Simulation summary

B19 TiPt
functional: r2SCAN+SOC
V/N: 15.4 Å^3/atom
observed: TiPt (Pm-3m): volume 16.26 Å³/atom (diffraction)

VCrB₂ (space group Amm2, orthorhombic), at 10 GPa
functional: PET-OMat-S (machine-learned potential)
V/N: 8.4 Å^3/atom

VGe₂ (space group P6₂22, hexagonal)
functional: AM05
V/N: 14.3 Å^3/atom

Sr₂NiO₃ (space group Immm, orthorhombic)
functional: optPBE-vdW
V/N: 14.6 Å^3/atom

ZnSnP₂ (space group P4̄m2, tetragonal), (001) plane strained biaxially by -2%
functional: MS2
V/N: 22.0 Å^3/atom

K₂ThCu₂S₄ (space group C2/m, monoclinic), at 1.5 GPa
functional: GGA-PBEsol
V/N: 21.6 Å^3/atom

Al₂AsSb (space group P3m1, trigonal), at 2 GPa
functional: GGA-PBEsol
V/N: 25.1 Å^3/atom

zinc blende CdS, -1% strain applied along the [001] axis
functional: r2SCAN+D3(BJ)
V/N: 24.9 Å^3/atom
observed: unstrained CdS (F-43m): volume 24.81 Å³/atom (diffraction)

Ca2MgY (space group P4mm)
functional: WC
V/N: 33.2 Å^3/atom

Al₂CO (space group R3̄m, rhombohedral), at 12 GPa
functional: MS0
V/N: 9.4 Å^3/atom

AgGaCl3Br (space group P1), -2% uniaxial strain along [100]
functional: HSE06 hybrid DFT
V/N: 33.3 Å^3/atom

CaPd₂P₂ (space group P4/mmm, tetragonal)
functional: HSE06 hybrid DFT
V/N: 16.8 Å^3/atom

Li₂TiCl₆ (space group R3̄, rhombohedral)
functional: rev-vdW-DF2
V/N: 21.0 Å^3/atom

AgInAt₄ (space group I4̄, tetragonal), (001) plane strained biaxially by +1.6%
functional: GGA-PBEsol
V/N: 43.1 Å^3/atom

Li₂MgHgF₆ (space group R3, rhombohedral)
functional: r2SCAN meta-GGA
V/N: 11.1 Å^3/atom

In₃GaNSb₃ (space group R3m, rhombohedral)
functional: r2SCAN+D4
V/N: 28.0 Å^3/atom